DFT results

compound	space group	theory	result	experiment
fcc Mo	-	EAM (force field)	mean atomic volume 17 Å³ per atom	Mo (Im-3m): volume = 15.58 Å³/atom (diffraction)
Sn2InAu4Sb	I4/mmm, tetragonal	HSE06	heat of formation -0.1 eV atom⁻¹	-
MnV2Te4	Cm	r2SCAN	magnetic moment per atom 0.6 μ_B/atom	-
GeSe	F-43m	r²SCAN+rVV10	mean atomic volume 31 Å³ per atom	GeSe (Pnma): volume = 22.91 Å³/atom (diffraction)